Task: estimate the HSE06 result for Ba7Sn(BO3)6 in R-3.
Answer: theoretical min. direct gap 5.50 eV and theoretical energy gap including spin-orbit interaction 5.43 eV

Q: What does r2SCAN give for HoO$_9$Ta$_3$ in P2$_1$/m?
A: The optical dielectric constant calculated with r2SCAN is 4.87.

Task: estimate the r2SCAN result for CrRhTi$_2$ in P4/mmm.
Answer: density ρ 7.25 g/cc, energy relative to competing phases 30 meV/atom, atomization energy per atom 5.04 eV/atom and density of states at the Fermi level 0.49 per eV per atom

Q: What does r2SCAN+rVV10 give for Sr-hardystonite (O$_7$Si$_2$Sr$_2$Zn)?
A: The magnetic moment per atom is 0.00 μB per atom.

Task: estimate the r2SCAN result for F$_\text{i}$ in Ga$_3$Sc$_2$Zn$_3$ in Pmmm (remark: with the framework broken).
Answer: single-atom fluorine binding energy in the host 2.82 eV

Q: What does r2SCAN give for Na$_\text{i}$ in O$_3$RhSr$_2$ in Immm?
A: The ΔV on adding one Na atom is 12.7 Å^3 and the net spin moment change of the simulation cell after inserting one sodium atom is 0.70 Bohr magnetons.

Task: estimate the r2SCAN+rVV10 result for LaPtSr in Pmmn (remark: with spin-orbit coupling).
Answer: energy relative to competing phases 42 meV/atom

Q: What does evGW0 give for chalcopyrite CdSb$_2$Sn?
A: The theoretical bandgap energy is 0.30 eV.

Q: What does r2SCAN give for cubic double perovskite Ba$_2$NbO$_6$Y?
A: The volume is 15.2 Å3/atom.
When Ba2NbO6Y (Fm-3m) is measured, the volume is 14.99 Å³/atom (diffraction).

Task: estimate the r2SCAN result for Sr3Pd2Cu in Pnma.
Answer: shear elastic modulus 17 GPa and Young's modulus E 45 GPa

Q: What does PBEsol give for the (1 1 0) face of MgRu$_2$Sb in Fm-3m?
A: The surface energy per unit area is 1.79 J/m^2.

Q: What does r2SCAN give for B$_2$NbO$_6$Tl in Pna2$_1$?
A: The volume is 13.7 Å3/atom.
In the lab, it shows a volume of 13.69 Å³/atom (diffraction).

Task: estimate the HSE06 result for Ba$_3$In$_2$O$_9$W in P-3m1.
Answer: theoretical min. direct gap 4.02 eV, theoretical energy gap including spin-orbit interaction 3.90 eV, density ρ 7.46 g/cc and energy relative to competing phases 9 meV/atom

Task: estimate the r2SCAN+rVV10 result for the (101) surface of K2Cu2SnTe4 in Ibam.
Answer: surface energy per unit area 0.29 J/m^2

Task: estimate the r2SCAN result for rutile GeO$_2$.
Answer: optical dielectric constant calculated with r2SCAN 4.01
As measured, it has an electronic permittivity of 4.4 (along c).

Task: estimate the r2SCAN result for the (1 1 4) face of Al$_2$Pd$_5$U in I4/mmm.
Answer: H adsorption energy (r2SCAN) -0.67 eV, E$_{ads}$ of CO (r2SCAN) -1.437 eV and atomic hydrogen adsorption energy minus CO adsorption energy from the r²SCAN meta-GGA 0.77 eV

Q: What does r2SCAN give for the (0 0 1) face of Ca$_{23}$O$_{32}$Ti$_4$Zn in Cmmm?
A: The surface energy per unit area is 0.73 J/m^2.

Task: estimate the r2SCAN with the RPA's correction result for V$_\text{Pt}^{0}$ in CuGaPt$_6$ in Fm-3m.
Answer: formation energy of a neutral Pt vacancy including the random phase approximation correction 1.58 eV

Q: What does r2SCAN give for GaLaOS$_2$ in Pbcm?
A: The magnetic moment per atom is 0.00 μB per atom.

Task: estimate the HSE06 with spin-orbit coupling where it matters, over all directions result for BaO$_6$Ta$_2$ in Pbam.
Answer: average electron effective mass 1.59 m_0

Q: What does HSE06 give for Mo$_2$N$_5$Na$_3$ in I4$_1$?
A: The theoretical bandgap energy is 2.74 eV.

Q: What does DD-r2SCANH with spin-orbit coupling give for ordered ZnSe$_{0.2}$S$_{0.8}$ in R3m?
A: The offset of the lowest direct gap above the band gap computed with DD-r²SCANH is 0.00 eV.

Task: estimate the r2SCAN+rVV10 result for cubic antiperovskite BrLi$_3$O.
Answer: density ρ 3.18 g/cc, energy relative to competing phases 34 meV/atom and atomization energy per atom 3.70 eV/atom

Task: estimate the r2SCAN result for AcIr$_6$Si$_4$ in P-6m2.
Answer: formation energy -0.82 eV/atom

Task: estimate the r2SCAN result for Pd8Ge2Te in C2/m.
Answer: density ρ 10.64 g/cc, energy relative to competing phases 9 meV/atom, atomization energy per atom 4.29 eV/atom and density of states at the Fermi level 0.33 per eV per atom

Q: What does RPBE give for Ni$_2$Sb$_2$Sc in P4/nmm?
A: The E$_{ads}$(Cl) from RPBE is -1.73 eV and the ΔE_H* − ΔE_Cl* (RPBE) is 1.13 eV.

Task: estimate the r2SCAN result for ordered Mg$_{0.8}$Cd$_{0.2}$Ag in P4/mmm.
Answer: bulk modulus B 74 GPa

Task: estimate the r2SCAN result for PPr$_2$Si in Cmcm (remark: 4f moments left out).
Answer: magnetic moment per atom 0.00 μB per atom

Task: estimate the r2SCAN result for CGa$_8$O$_{28}$Si$_7$ in P1.
Answer: shear elastic modulus 70 GPa and Young's modulus E 179 GPa

Task: estimate the r2SCAN result for the (10-14) face of CaN$_2$Nb in R-3m.
Answer: surface energy per unit area 0.88 J/m^2

Task: estimate the r2SCAN result for double perovskite Ca$_2$MgO$_6$W.
Answer: density ρ 5.52 g/cc, energy relative to competing phases -22 meV/atom and atomization energy per atom 6.10 eV/atom

Q: What does r2SCAN+rVV10 give for As$_4$Ba$_3$Si$_2$ in C2/c?
A: The lowest formation energy of an A$_B$ + B$_A$ antisite defect pair is 2.16 eV.